YSi2 [P6/mmm] (+0.8% uniaxial strain along [0001]) was studied in r2SCAN meta-GGA, where its lattice constant a equals 4.075 Å, its lattice constant c equals 4.013 Å, its density equals 4.174 g/cm³, its mean distance to the nearest neighbour equals 2.599 Å, its shortest distance from Si to its first shell of neighbours equals 2.353 Å and its longest distance from Si to its first shell of neighbours equals 2.353 Å. Measurements on unstrained YSi2 (P6/mmm) find a = 3.85, c = 4.14 Å (diffraction). Measurements on unstrained YSi2 (hexagonal, P6/mmm) find a density of 4.265 g/cm³ (X-ray).
AgTlI4 [I-4] (at 3 GPa) was studied in r2SCAN meta-GGA (remark: doubtful), where its static dielectric constant equals 9.6.
Within LC-ωPBE, SnTiO3 [P21/m] is found to have a computed band gap of 8.22 eV. As measured, SnTiO3 (R-3) has a band gap of 1.82 eV (powder, diffuse reflectance).
Within PBEsol+D3, SnCl3 [C2/m] (at 6 GPa) (remark: doubtful: the cells may differ in a second way, such as a distortion that only some of them made, so their differences needn't come from the stated change) is found to have a lowest optical phonon at the zone centre (negative if imaginary) of -45.28 cm⁻¹.
RbCd2BO3Cl2 [R32] was studied in r²SCAN+D4, where its static dielectric constant equals 5.7.
Al4NP2Bi [P-4m2] was studied in HSE06 hybrid DFT, where its density of states within about 0.2 eV of the Fermi level equals 0.033 states/eV per atom, its shear modulus (Hill average) equals 44.46 GPa, its Young's modulus (Hill average) equals 114.5 GPa, its elastic constant C11 equals 162.9 GPa, its elastic constant C12 equals 58.67 GPa and its elastic constant C13 equals 65.89 GPa.
Within rVV10, Y3TaO7 [Cmcm] is found to have a computed smallest direct gap of 3.676 eV.
Within LDA+U, ordered Mg0.5Cd0.5S [I-42d] is found to have a highest zone-centre vibration of the computed cell of 359.5 cm⁻¹.
CaPdAs [P-6m2] was studied in LDA (VWN), where its density of states within about 0.2 eV of the Fermi level equals 0.458 states/eV per atom and its mean Fermi velocity equals 6.109 10⁵ m/s.
CaO2 [Immm] was studied in HSE06 hybrid DFT, where its computed smallest direct gap equals 4.589 eV.
Within DFT (PBEsol), AgInTe2 [I-42d] (at 0.5 GPa) (remark: without LO-TO splitting) is found to have a highest zone-center phonon frequency of 168 cm-1. Measurements on AgInTe2 (I-42d) at ambient pressure find a highest zone-centre phonon of 168 cm⁻¹ (far-infrared reflectivity).
Within r2SCAN meta-GGA, HfIn3N4 [Pm-3m] is found to have a longitudinal speed of sound in a polycrystal of 5.477 km/s, a transverse speed of sound in a polycrystal of 2.747 km/s and an elastic Debye temperature of 392.6 K.
Al7As2Sb5 [R3m] was studied in r2SCAN meta-GGA, where its volume equals 27.5 Å³/atom.
AlB3N3As [Cm] (on the lattice of AlB3N3P) was studied in AM05, where its density of states within about 0.2 eV of the Fermi level equals 0.138 states/eV per atom.
Within DFT (PBEsol), ZnRh2Ga [Fm-3m] (remark: without LO-TO splitting) is found to have a highest zone-center phonon frequency of 223 cm-1.
SrCaMg4In2Sn2 [Amm2] was studied in r2SCAN meta-GGA (remark: without LO-TO splitting), where its highest zone-center phonon frequency equals 257 cm-1.
Within DFT (PBEsol), PdTe5 [P2/m] is found to have a volume of 27.7 Å³/atom.
Within DFT (PBEsol), Mg2CdHgZnTe5 [Cm] (remark: without LO-TO splitting) is found to have a highest zone-center phonon frequency of 261 cm-1.
Within r2SCAN meta-GGA, Hf2Pb [I4/mmm] is found to have a volume of 22.4 Å³/atom.
Within DFT (PBEsol), LaAg2Au2In [Imm2] is found to have an elastic Debye temperature of 205.4 K.
Within rev-vdW-DF2, CaRhN [P4/mmm] is found to have a density of states within about 0.2 eV of the Fermi level of 0.464 states/eV per atom and a mean Fermi velocity of 6.266 10⁵ m/s.
AgBiOTe [P4/nmm] was studied in DFT (PBEsol) (remark: doubtful: the gap is so narrow that the bands may be crossed or inverted), where its computed smallest direct gap equals 0.414 eV.
Ti4ZnInN2 [P-6m2] (-3% uniaxial strain along [1-100]) was studied in rMS-RPBEl, where its density of states within about 0.2 eV of the Fermi level equals 0.455 states/eV per atom.
ScBi3Se4Cl4 [Cm] was studied in r²SCAN+D3(BJ)-ATM, where its formation energy equals -1.14 eV/atom.